* yttrium orthoaluminate perovskite, on the r2SCAN structure: AFQMC (remark: in a supercell of 20 atoms, carried to the infinite crystal by the RPA) volume 10.2 Å³ per atom [experiment: YAlO3 (P63/mmc): volume = 12.34 Å³/atom (diffraction)]
* wurtzite zinc oxide in P63mc: rVV10 volume 12.4 Å³ per atom [experiment: volume = 11.90 Å³/atom (298 K, diffraction)]
* cesium indium chloride (CsInCl3) in I4/m, on the r2SCAN+rVV10 structure: an optimally tuned hybrid with spin-orbit coupling calculated least direct gap 3.79 eV [experiment: optical gap = 3.0 eV (charge-ordered distorted double perovskite, 300 K, optical absorbance)]
* alpha-manganese(II) sulfide, on the r2SCAN structure: r2SCAN0 calculated band gap 4.13 eV
* cubic CsPbCl3 in Pm-3m: PBE+D3 formation energy -1.65 eV per atom
* α-ZrSi in Pnma: DFT-r2SCAN cohesive energy 6.15 eV per atom
* fluorite calcium fluoride: r2SCAN+D4 TO phonon at Γ 266 cm⁻¹ [experiment: zone-centre TO phonon = 267 cm⁻¹ (fluorite, 80 K)]
* B2 ruthenium aluminide in Pm-3m: vdW-DF2 bulk modulus 176 GPa [experiment: bulk modulus = 208 GPa (polycrystal, experimental column of Table 8)]
* chalcopyrite AgGaS2 in I-42d: HSEsol (remark: the highest of several in any direction) LO phonon at Γ 404 cm⁻¹
* GdCd4O(BO3)3 in Cm: DFT-PBE (remark: in its own antiferromagnetic order) net magnetic moment 0.00 μB per atom
* alpha-gallium fluoride: MACE-MPA-0 (a learned potential that was trained on PBE), at its own relaxed structure and not DFT's formation energy -2.58 eV per atom [experiment: formation enthalpy = -1175 kJ/mol, or -3.045 eV/atom]
* Ni2TiAl in Fm-3m: DFT-r2SCAN net magnetic moment 0.00 μB per atom